Computed values

YSc2In2N5 (space group R3m), +0.75% uniaxial strain along [1-100] by PBE -> V/N 12.8 Å3/atom
GaCuS₂ (space group P6₃/mmc) by MACE-MPA-0 (machine-learned potential) -> V/N 19.6 Å3/atom [experiment: GaCuS2 (I-42d): volume 18.72 Å³/atom (diffraction)]
TiWC (space group P3m1), at 2.5 GPa by PBEsol -> computed energy band gap 0.00 eV
Na₃Cl₂I (space group P3̄m1), +1.6% equibiaxial strain in (0001) by PET-MAD-S 1.6 (machine-learned potential) -> strain-induced change in total energy 1.592 meV/atom, mean in-plane stress σ∥ (positive = tensile) 0.613 GPa
Ni₅Pt₃MnFe₃ (space group Pmmm) by PBEsol -> ΔEf -0.12 eV/atom
SnGeSe2, sheet by HSEsol (remark: doubtful) -> conduction band minimum below the vacuum level 3.69 eV
GaSr₃PO₇ (space group P6₃mc) by r2SCAN (remark: doubtful: it includes the strain energy of another functional's geometry) -> ΔEf -2.80 eV/atom
Pb3Ga8 (space group Immm) by r2SCAN -> crystal density 7.927 g/cm³, mean nearest-neighbour distance 2.720 angstrom, a 4.286 angstrom, b-axis length 4.387 angstrom, unit cell dimension c 26.28 angstrom, average first-shell bond length around the Pb site 3.385 angstrom
orthorhombic NaTaO3 (space group Pnma), +1% uniaxial strain along [001] by HSE06@PBE -> computed energy band gap 4.36 eV [experiment: unstrained NaTaO3 (orthorhombic, Pnma): band gap 4.1 eV (direct)]
Ga₄PAsSb₂ (space group I4̄) by LDA -> orientationally averaged effective hole mass (harmonic average) 0.086 mₑ, Hill-averaged shear modulus GH 40.96 GPa, aggregate Young's modulus Y (VRH) 102.3 GPa, elastic stiffness constant C11 106.5 GPa, elastic stiffness constant C12 48.20 GPa
Bi₂Pt₈Te (space group P4/mmm) by SevenNet-0 (machine-learned potential) -> elastic stiffness constant C11 168.1 GPa, elastic stiffness constant C12 142.1 GPa, elastic stiffness constant C13 129.5 GPa, elastic stiffness constant C33 173.8 GPa, elastic stiffness constant C44 -0.66 GPa
AlIn₄P₂Sb₃ (space group R3m) by PBE -> ΔEf -0.13 eV/atom